Simulation summary

We ran GGA-PBE on InCuH2O2 in P-4m2 (at 2 GPa) and found that its lattice constant a is 4.808 Å, its lattice constant c is 2.847 Å, its density is 5.357 g/cm³, its mean distance to the nearest neighbour is 1.460 Å, its shortest distance from In to its first shell of neighbours is 2.410 Å and its longest distance from In to its first shell of neighbours is 2.938 Å.
When Ge2Mn2O5 in P-3m1, trigonal is calculated with vdW-DF, the magnetic moment is 0.64 μB/atom.
When ZrTa intermetallic in R-3m, rhombohedral is calculated with EAM (force field) (remark: without LO-TO splitting), the highest zone-center phonon is 165 cm-1.
We ran SCAN on cubic Laves phase NaAu2 (at 5 GPa) (remark: doubtful) and found that its density of states within about 0.2 eV of the Fermi level is 0.209 states/eV per atom.
When AuO2F6 in P-1 (+4.5% biaxial strain in the (001) plane) is calculated with r2SCAN+D3(BJ), the longest distance from F to its first shell of neighbours is 1.922 Å.
We ran PBE+U on strontium cobalt rhodium oxide (Sr6Co2Rh3O15) in R32, rhombohedral and found that its largest spin moment on one atom is 0.810 μB.
We ran GGA-PBEsol on Ti in Fm-3m, cubic ([110] axis strained uniaxially by +1.6%) and found that its volume is 16.7 Å³/atom. Measurements on unstrained Ti (P63/mmc) find a volume of 17.64 Å³/atom (diffraction).
We ran SevenNet-l3i5 (machine-learned potential) on ordered Ta0.5Nb0.5N in P321, trigonal and found that its elastic constant C44 is 153.0 GPa, its Poisson's ratio (Hill average) is 0.305, its longitudinal speed of sound in a polycrystal is 6.348 km/s, its transverse speed of sound in a polycrystal is 3.363 km/s and its elastic Debye temperature is 492.7 K.
We ran r²SCAN on ordered SnS0.75Se1.25 in Cm, monoclinic and found that its calculated smallest direct gap is 1.016 eV.
We ran LDA (VWN) on Mo3Cr3Ga2 intermetallic in R32, rhombohedral and found that its density of states within about 0.2 eV of the Fermi level is 0.628 states/eV per atom.
When hafnium tungsten nitride (HfWN2) in P-6m2, hexagonal is calculated with GGA-PBE, the formation energy is -0.79 eV/atom.
When strontium palladium mercury oxide (Sr2PdHgO4) in P4/mmm, tetragonal is calculated with SevenNet-0 (machine-learned potential), the volume is 18.9 Å³/atom.
We ran PET-OMat-S (machine-learned potential) on manganese cobalt nitride (Mn2Co2N) in P4/mmm, tetragonal and found that its shear modulus (Hill average) is 69.21 GPa, its Young's modulus (Hill average) is 178.9 GPa, its elastic constant C11 is 219.9 GPa, its elastic constant C12 is 64.11 GPa, its elastic constant C13 is 102.6 GPa and its elastic constant C33 is 377.7 GPa.
We ran HSE06 on W2Mo2S3Se5 in P3m1, trigonal and found that its calculated smallest direct gap is 0.988 eV.
We ran GGA-PBE on ZrGe3O8 in P2/c, monoclinic (P2/c site ordering, fraction of unlike pairs = 25%) (remark: doubtful: it includes the strain energy of another functional's geometry) and found that its energy relative to the C222 order is -17.45 meV/atom.
When Cs2PbBrI5 in I4mm is calculated with GGA-PBEsol (remark: doubtful), the density of states within about 0.2 eV of the Fermi level is 0.353 states/eV per atom.
We ran GGA-PBEsol on ZrTiN2 in R-3m and found that its density of states within about 0.2 eV of the Fermi level is 0.386 states/eV per atom and its mean Fermi velocity is 7.024 10⁵ m/s.
We ran r²SCAN on NiBi2HfO6 in R3 and found that its magnetic moment is 0.20 μB/atom.
When a 2D form of nickel bromide (NiBr2) is calculated with GGA-PBEsol, the ionization potential is 5.75 eV.
When ordered Na0.75Li0.25I in R-3m, rhombohedral is calculated with PBE+D3(BJ), the lowest optical phonon at the zone centre (negative if imaginary) is 16.40 cm⁻¹.
When L12 Fe3Ni in Pm-3m (at 3 GPa) is calculated with GGA-PBE, the magnetic moment is 2.09 μB/atom.
We ran r²SCAN on B20 NiSi in P213 and found that its volume is 11.1 Å³/atom. Experimentally, NiSi (Pnma) has a volume of 12.09 Å³/atom (diffraction).
When ordered AlP0.5As0.5 in Cm, monoclinic is calculated with GFN1-xTB (tight binding) (remark: without LO-TO splitting), the highest zone-center phonon is 403 cm-1.
We ran HSE06@PBE on CaHfO2F2 in R3m, rhombohedral and found that its calculated smallest direct gap is 7.682 eV.
When BIBO (BiB3O6) (under uniaxial strain of -2.4% in the [001] direction, other dimensions fixed) is calculated with GGA-PBEsol, the mean distance to the nearest neighbour is 1.450 Å, the shortest distance from Bi to its first shell of neighbours is 2.144 Å and the longest distance from Bi to its first shell of neighbours is 2.560 Å.
When half-Heusler LiZnAs in F-43m, cubic is calculated with GGA-PBE, the elastic constant C44 is 44.58 GPa, the Poisson's ratio (Hill average) is 0.201, the longitudinal speed of sound in a polycrystal is 4.856 km/s, the transverse speed of sound in a polycrystal is 2.970 km/s and the elastic Debye temperature is 374.3 K.
When Li2IrZn intermetallic in F-43m, cubic is calculated with GGA-PBEsol (remark: doubtful), the density is 8.631 g/cm³.
We ran r²SCAN on In4Al2B2Sb3As5 in Amm2, orthorhombic and found that its lattice constant a is 8.152 Å, its lattice constant b is 8.220 Å, its lattice constant c is 11.96 Å, its density is 5.280 g/cm³, its mean distance to the nearest neighbour is 2.381 Å and its shortest distance from Al to its first shell of neighbours is 2.449 Å.
We ran GGA-PBE on a 2D form of GeSc2Se2Te2 (remark: doubtful) and found that its ionization potential is 4.83 eV.
We ran GGA-PBEsol on Ca3SiO in Pm-3m and found that its volume is 20.3 Å³/atom. Experimentally, Ca3SiO (Pnma) has a volume of 20.98 Å³/atom (diffraction).
When tetragonal SrRuO3 in I4/mcm, tetragonal (+2% isotropic strain within the (001) plane) is calculated with GGA-PBE, the lattice constant a is 5.665 Å, the lattice constant c is 7.909 Å, the density is 6.194 g/cm³, the mean distance to the nearest neighbour is 2.121 Å, the shortest distance from Ru to its first shell of neighbours is 1.977 Å and the longest distance from Ru to its first shell of neighbours is 2.030 Å. Experiment gives unstrained SrRuO3 (orthorhombic, Pnma) a density of 6.484 g/cm³.
When TiPt7Si5Ge3 in Pm, monoclinic ([100] axis strained uniaxially by +0.75%) is calculated with GGA-PBEsol, the lattice constant a is 6.094 Å, the lattice constant b is 3.625 Å, the lattice constant c is 11.20 Å, the density is 11.89 g/cm³, the mean distance to the nearest neighbour is 2.459 Å and the shortest distance from Pt to its first shell of neighbours is 2.383 Å.